First-principles data

Crystal & Space group & Case & Theory & Computed bandgap [eV] & experiment \\
\hline
Lu2Pt2Al & C2/m & - & r²SCAN+SOC & 0.00 & - \\
ordered Cd0.5Hg0.5S & C2 & - & rVV10 & 0.67 & - \\
PtTe (platinum telluride) & R-3m & +0.8% (0001) biaxial strain & HSE06+D3(BJ) & 0.00 & unstrained PtTe (R-3m): band gap 0 eV (a metal, no gap) \\
Sr2SnO4 (strontium tin oxide) & Pbam & - & HISS & 5.14 & Sr2SnO4 (Cmce): optical gap 4.6 eV (roughly, at an unstated temperature, by optical absorption) \\
Pb2InNbO6 (lead indium niobium oxide) & Fm-3m & - & HISS & 4.31 & - \\
Ba-La-Pt compound BaLa2Pt & R3m & - & HSE & 0.00 & - \\
MoCoRh5Ge (molybdenum cobalt rhodium germanide) & Pmmm & - & GGA-PBEsol & 0.00 & - \\
Ag-Cu-Al compound AgCuAl4 & P4/mmm & with the lattice vectors of AgCuGa4 & LDA (VWN) & 0.00 & - \\